Calculated properties

Compound	Space group	Case	Functional	Remark	Result	expt.
ordered Ga0.875Al0.125P0.375As0.625	Cm	-	PBE	-	directionally averaged hole effective mass (harmonic mean) 0.119 m_e	-
Ir5Ni3Ge4	Pmm2	-	PBEsol	-	a-axis length 3.978 Å; b 5.325 Å; c-axis lattice parameter 7.608 Å; volumetric mass density 14.71 g/cc; average nearest-neighbor distance ⟨dNN⟩ 2.451 Å; shortest center-to-vertex distance in the Ni coordination polyhedron 2.322 Å	-
LiY3Pd2Hg2	R-3m	-	PET-OMat-S (machine-learned potential)	-	lowest optical-branch frequency at the BZ center (negative for an imaginary mode) 38.48 cm⁻¹	-
Ba2TiPbO6	P4/mmm	-	SevenNet-l3i5 (machine-learned potential)	-	K0 120 GPa	-
alpha-NaFeO2-type HfSrN2	-	-	AM05	without LO-TO splitting	ω_max(Γ) 601 cm⁻¹	-
Si2CO6	C2	-0.5% biaxial strain in the (001) plane	LDA	-	volume per atom 10.0 A^3/atom	-
ordered Mn3Sn0.5Ge0.5C	P4/mmm	-	LDA	-	magnetic moment 0.58 Bohr magnetons per atom	Mn3Sn0.5Ge0.5C (alloy, Pm-3m): saturation moment per atom = 0.144 μB (1.8 K, isothermal magnetization M(H))
AuNi2Ti	Fm-3m	-	EAM (force field)	-	lowest optical-branch frequency at the BZ center (negative for an imaginary mode) 148.0 cm⁻¹	-
ordered Cd0.6Zn0.4S	R3m	-2% uniaxial strain along [11-20]	PET-OMat-S (machine-learned potential)	-	volume per atom 23.5 A^3/atom	-
ordered W0.25Mo0.75S0.75Te1.25	Pm	at 4 GPa	vdW-DF	-	directionally averaged hole effective mass (harmonic mean) 1.580 m_e	-
ordered TlMg0.5Zn0.5H3	Fm-3m	+1.6% biaxial strain in the (110) plane	LDA	-	electron effective mass 0.25 m_e	-
ordered Mg0.75Zn0.25O	C2/m	+1.5% biaxial strain in the (001) plane	PET-OMat-S (machine-learned potential)	-	strain energy 3.825 meV/atom; mean in-plane stress (negative in compression) 4.049 GPa	-